Calculated properties

MACE-MPA-0 (machine-learned potential) run on MnMoCS in P-6m2 finished: elastic constant C44 = 18.95 GPa
DFT (PBEsol) run on monoclinic HfO2 in P21/c (remark: doubtful) finished: hole mass (harmonic mean over directions) = 2.539 m_e
DFT (PBEsol) run on beta-Si3N4 in P63/m finished: mean electron effective mass = 0.49 electron masses [expt.: Si3N4 (amorphous): electron mass = 0.5 m_e (film, approximate value)]
PBE+D3(BJ) run on TaSSe in P-3m1, ordered P-3m1 structure with 10% unlike-atom pairs (remark: doubtful) finished: density of states within about 0.4 eV of the Fermi level = 0.639 states/eV per atom
DFT (PBE) run on calcium lead fluoride (Ca3PbF8) in P4/mmm finished: static dielectric constant = 12
DFT (PBE) run on cadmium telluride (CdTe) finished: elastic Debye temperature = 156.4 K [expt.: Debye temperature = 162 K]
DFT (PBE) run on scandium aluminum phosphide (ScAlP2) in P3m1 finished: computed smallest direct gap = 1.803 eV
DFT (PBEsol) run on MnP-type NiSi in Pnma, +3% biaxial strain in the (001) plane, other dimensions held finished: density of states within about 0.2 eV of the Fermi level = 0.263 states/eV per atom, energy relative to the unstrained cell = 28.37 meV/atom, mean in-plane stress, positive in tension = 11.72 GPa
DFT (PBE) run on VWCN in R3m finished: lattice constant a = 3.038 Å, lattice constant c = 14.90 Å, density = 10.91 g/cm³, mean distance to the nearest neighbour = 2.072 Å
revPBE+D3 run on wurtzite HgSe finished: volume = 29 Å³ per atom [expt.: HgSe (F-43m): volume = 27.98 Å³/atom (diffraction)]
PBE+SOC run on Cd3Al in P4/mmm finished: density of states within about 0.2 eV of the Fermi level = 0.338 states/eV per atom
PET-OMAD-S (machine-learned potential) run on intermetallic TiW in P3m1 finished: volume = 16 Å³ per atom
DFT (PBEsol) run on hcp Cu, (11-20)-plane biaxial strain: +1.2% (remark: doubtful) finished: energy relative to the unstrained cell = 2.538 meV/atom
DFT (PBE) run on CSi9 in R3m finished: volume = 18 Å³ per atom
DFT (PBE) run on silver copper nitride (Ag3Cu3N2) in P-4m2 finished: elastic constant C13 = 50.00 GPa, elastic constant C33 = 159.1 GPa, elastic constant C44 = 10.13 GPa, Poisson's ratio (Hill average) = 0.379, longitudinal speed of sound in a polycrystal = 4.275 km/s, transverse speed of sound in a polycrystal = 1.890 km/s
DFT (PBEsol) run on magnesium lead zirconium sulfide (MgPbZr2S6) in Pmm2 finished: formation energy = -1.1 eV per atom